First-principles data

LAK predicts that cubic perovskite LAO (+0.5% biaxial strain in the (001) plane) (remark: doubtful) has a hole effective mass mh* harmonically averaged over directions of 0.940 m0.
revPBE predicts that PdCuSn8 in C222 (on the lattice of PdAuSn8) has a computed Eg of 0.00 eV.
r²SCAN+D3(BJ) gives NbMo3S8 in Imm2 (+0.8% biaxial strain in the (010) plane) (remark: doubtful) a density of states N(E) averaged over approximately EF ± 0.4 eV of 0.225 states/eV per atom.
hybrid DFT (HSE06) gives rhombohedral ordered Ge0.75Si0.25 in R3m (-3% biaxial strain in the (10-10) plane, other dimensions held) a computed Eg of 0.86 eV.
DFT-PBEsol predicts that trigonal InAlAsSb in P3m1 (+1.5% biaxial strain in the (10-10) plane) has a ΔE vs. the undeformed cell of 4.018 meV/atom and a mean in-plane stress σ∥ (positive = tensile) of 1.511 GPa.
DFT (r2SCAN) gives rhombohedral Cu5CrF8 in R-3m a computed Eg sampled on the k-grid (possibly larger than the full-zone gap, set to 0 when less than 0.1 eV) of 0.60 eV.
DFT-PBE gives Hf3Ti5Si8 in Pm (+0.5% biaxial strain in the (001) plane) a longest center-to-vertex distance in the Ti coordination polyhedron of 2.820 Å and a strain along the (001) plane normal of -0.260 %.
HSE06@PBE predicts that a 2D sheet of SbNbC2 (+2.4% uniaxial strain in its plane, at right angles to a shortest lattice vector) has a computed min. direct gap of 2.271 eV.
DFT (LDA) gives NiAs-type CrTe in P63/mmc (-2.4% biaxial strain in the (11-20) plane) a total magnetic moment per atom of 1.70 μB/atom. As measured, unstrained CrTe (hexagonal pyrrhotite structure, P63/mmc) has a saturation moment per atom of 1.2 μB (0 K).
DFT-PBEsol predicts that Zn2STe in R3m has a G_Hill of 27.18 GPa, a VRH-averaged elastic modulus E of 70.82 GPa, an elastic constant C11 of 101.0 GPa, an elastic constant C12 of 39.40 GPa and an elastic constant C13 of 35.69 GPa.
DFT-PBE predicts that trigonal ordered Hg0.25Mg0.75S in P3m1 has an elastic constant C13 of 38.38 GPa, an elastic constant C33 of 81.92 GPa, an elastic constant C44 of 16.57 GPa, a Voigt-Reuss-Hill Poisson ratio ν_VRH of 0.350, a polycrystalline longitudinal sound velocity of 4.744 km/s and a speed of sound (shear waves, polycrystal) of 2.280 km/s.
rev-vdW-DF2 gives SnGe3Se3Te in Pm (-0.75% uniaxial strain along [010]) a volume per atom of 25.7 A^3/atom.
PET-OMAD-S (machine-learned potential) predicts that Y3Ge6N11 in P4bm has a volume per atom of 13.3 A^3/atom.
hybrid DFT (HSE06) gives rhombohedral Ge2As2STe4 in R3m (+2% biaxial strain in the (0001) plane, other dimensions held) a computed min. direct gap of 0.662 eV.
WC predicts that ZrSiC2 in R3m (+2.25% uniaxial strain along [0001], other dimensions held) has a ΔE vs. the undeformed cell of 6.830 meV/atom and a uniaxial stress (tension positive) of 7.648 GPa.
rev-vdW-DF2 predicts that Ge2SSe in Pmc21 (+3% biaxial strain in the (001) plane) has a computed Eg of 1.07 eV. In the lab, unstrained Ge2SSe (alloy, Pnma) shows a band gap of 1.38 eV (polarised absorption and photoreflectance).
DFT (r2SCAN) gives TiVO4 in Pc (remark: doubtful: the average over energy may be far from the value at the Fermi level itself, and can even change the other way) a density of states N(E) averaged over approximately EF ± 0.4 eV of 0.294 states/eV per atom.
AM05 predicts that monoclinic Pt5Ni3Ge2Si6 in Pm (remark: doubtful: it includes the strain energy of another functional's geometry) has a formation energy of -0.61 eV atom⁻¹.
rev-vdW-DF2 predicts that a 2D sheet of GeSb2Se4 (+0.75% biaxial strain in its plane) (remark: doubtful) has a workfunction of 5.83 eV.
DFT-PBEsol predicts that rhombohedral ordered Ta0.5Nb0.5C in R-3m has a volume per atom of 11.0 A^3/atom.
PET-OMat-S+D3(BJ) (machine-learned potential) predicts that rhombohedral antimony triiodide (+1% biaxial strain in the (0001) plane) has a volume per atom of 40.9 A^3/atom. When unstrained SbI3 (R-3) is measured, the volume is 42.20 Å³/atom (diffraction).
DFT-PBEsol predicts that orthorhombic HfWNbN3 in Imm2 has a density of 12.89 g/cm3, an average distance from each atom to its closest neighbor of 2.156 Å, a cell parameter a of 3.068 Å, a unit-cell edge length b of 4.369 Å, a lattice parameter c of 9.560 Å and a mean W-site bond distance (CN = 6) of 2.213 Å.
HSE06@PBE gives LiNb2AgO6 in R32 (+2% uniaxial strain along [0001], other dimensions held) a computed Eg of 3.30 eV.
DFT-PBE gives ScIn2GaN4 in P3m1 (+2.4% biaxial strain in the (0001) plane, other dimensions held) a computed min. direct gap of 0.705 eV.